With r2SCAN meta-GGA, we obtain for LaIrGe3 (space group I4mm) a density of 9.122 g/cm³, a mean distance to the nearest neighbour of 2.595 Å, a lattice constant a of 4.449 Å, a lattice constant c of 10.10 Å and a mean distance from the Ir site to its 5 nearest neighbours of 2.448 Å. When it is measured, a = 4.434 Å (single crystal, 300 K, single-crystal X-ray diffraction). Calculations on PdNi2Sn4 (space group R-3m) with DFT (PBEsol) yield a lowest optical phonon at the zone centre (negative if imaginary) of 82.14 cm⁻¹. Calculations on hafnium digermanide (space group Fddd, #70) with DFT (PBEsol) yield a formation energy of -0.54 eV per atom. Calculations on ordered Mg0.5Zn0.5O (space group P-3m1, #164) (uniaxial strain ε = +1% along [0001]) with HSE06 hybrid DFT yield a calculated band gap of 3.66 eV. As measured, Mg0.5Zn0.5O (alloy) has a band gap of 4.5 eV (film). With PET-OMat-S+D3(BJ) (machine-learned potential), we obtain for In3GaTeSeS2 (space group Cm, #8) a shear modulus (Hill average) of 14.07 GPa, a Young's modulus (Hill average) of 36.08 GPa, a highest zone-centre vibration of the computed cell of 295.1 cm⁻¹, an energy of mixing from Ga4TeSeS2 and In4TeSeS2 in the Cm structure of -1.809 meV/atom and a Poisson's ratio (Hill average) of 0.282. With r2SCAN meta-GGA, we obtain for hexagonal Li3P (space group P63/mmc) (at 12 GPa) a lattice constant a of 3.969 Å, a lattice constant c of 6.998 Å, a density of 1.802 g/cm³, a shortest distance from P to its first shell of neighbours of 2.292 Å, a longest distance from P to its first shell of neighbours of 2.560 Å and a change in volume of -17.73 %. Experiment gives Li3P (Na3As type, P63/mmc) at ambient pressure a density of 1.43 g/cm³ (298 K). Experiment gives Li3P (P63/mmc) at ambient pressure a = 4.229, c = 7.557 Å (167 K, diffraction). With r2SCAN meta-GGA, we obtain for PdInSn (space group Ima2, #46) a density of states within about 0.2 eV of the Fermi level of 0.334 states/eV per atom. With r2SCAN+D3(BJ), we obtain for Sr2Au2Sn (space group C2/m, #12) a density of states within about 0.4 eV of the Fermi level of 0.291 states/eV per atom. With HSE06 hybrid DFT, we obtain for TlCdRhBr6 (space group P312, #149) (at the lattice parameters of TlCdRhCl6) a calculated band gap of 2.28 eV. Calculations on Na2ZrO3 (space group Cmmm) with DFT-LDA (remark: without LO-TO splitting) yield a highest zone-center phonon of 595 cm⁻¹. With r2SCAN meta-GGA, we obtain for Ga4AlP3Sb2 (space group R3m, #160) a lowest optical phonon at the zone centre (negative if imaginary) of 39.97 cm⁻¹. Calculations on niobium diphosphide (space group C2/m, #12) with HSE06 hybrid DFT yield a formation energy of -0.83 eV per atom. Calculations on Ti4GeC2S (space group P-6m2, #187) (at the lattice parameters of Hf4GeC2S) with r2SCAN meta-GGA yield a mean distance to the nearest neighbour of 2.377 Å and a mean distance from the Ti site to its 3 nearest neighbours of 2.230 Å. With PBEsol+DMFT, we obtain for orthorhombic VIr a largest lasting moment of a d shell in the paramagnet of 0.286 μB, a largest instantaneous moment of a d shell of 1.841 μB and a mass enhancement of the quasiparticles of 1.340. With HSE06+D3(BJ), we obtain for SiP (space group R3m) (+3% uniaxial strain along [1-100]) a calculated smallest direct gap of 2.188 eV. In experiments on unstrained SiP (Cmc21), the band gap is 1.71 eV. Calculations on CaMg3Te4 (space group Pm-3m, #221) with r2SCAN meta-GGA yield a hole mass (harmonic mean over directions) of 0.312 m_e, a highest zone-centre vibration of the computed cell of 223.0 cm⁻¹ and an energy of mixing from CaTe and MgTe in the Fm-3m structure of 45.44 meV/atom. Calculations on palladium with r2SCAN meta-GGA yield an elastic constant C44 of 62.76 GPa, a Poisson's ratio (Hill average) of 0.396, a longitudinal speed of sound in a polycrystal of 4.520 km/s, a transverse speed of sound in a polycrystal of 1.873 km/s and an elastic Debye temperature of 255.8 K. As measured, it has a C44 of 71.37 GPa (single crystal, 293 K, ultrasonic), a Poisson's ratio of 0.372, a longitudinal speed of sound of 4.64 km/s (cubic, 0 K), a transverse speed of sound of 2.005 km/s (cubic, 0 K) and a Debye temperature of 270 K (resistivity, Bloch-Grüneisen fit, high-temperature value (theta/3 to theta)). With WC, we obtain for Zr5AlC2 (space group P-6m2, #187) a density of states within about 0.2 eV of the Fermi level of 0.445 states/eV per atom. Calculations on VCoSi (space group P-62m) with r2SCAN+SOC yield a calculated band gap of 0.00 eV. With r2SCAN meta-GGA, we obtain for C3GeSi6 (space group R3m, #160) a lowest optical phonon at the zone centre (negative if imaginary) of 95.00 cm⁻¹. With r2SCAN meta-GGA, we obtain for L12 Ni3Fe (space group Pm-3m, #221) (-1.2% equibiaxial strain in (001)) a magnetic moment of 1.32 μB per atom. As measured, unstrained Ni3Fe (Cu3Au type, Pm-3m) has a saturation moment per atom of 1.2 μB (ordered, approximate). With PET-OMAD-S (machine-learned potential), we obtain for Cs3Ag3P2 (space group R-3m) a shear modulus (Hill average) of 8.99 GPa, a Young's modulus (Hill average) of 23.73 GPa, an elastic constant C11 of 34.94 GPa, an elastic constant C12 of 9.90 GPa, an elastic constant C13 of 16.99 GPa and an elastic constant C33 of 44.89 GPa. Calculations on Ba2ScBiO6 (space group R-3, #148) with WC yield a formation energy of -2.59 eV per atom. Calculations on Rb3LuBrCl5 (space group P1, #1) with HSE06 hybrid DFT yield a volume of 36.3 Å³ per atom.